First-principles data

AM05 predicts that neutral H(i) in Al2PAs (P3m1) (cell size N_atoms = 36) (remark: doubtful) has a net spin moment of the cell of 0.500 μB and a largest spin moment on one atom of 0.131 μB.

MACE-MPA-0 (machine-learned potential) predicts that orthorhombic perovskite strontium zirconium oxide (Pnma) has a formation energy of -3.4 eV/atom. In experiments on SrZrO3 (Pnma), the formation enthalpy is -1768 kJ/mol (orthorhombic perovskite, powder, 298.15 K, emf third-law analysis combined with binary oxide data).

DFT (PBEsol) gives Ge2S3Se (R-3m) a calculated band gap of 0.0 eV.

r²SCAN+rVV10 gives ZrTiTe4 (C2/m) (remark: doubtful: it includes the strain energy of another functional's geometry) an energy of mixing from ZrTe2 and TiTe2 in the P-3m1 structure of 14.90 meV/atom.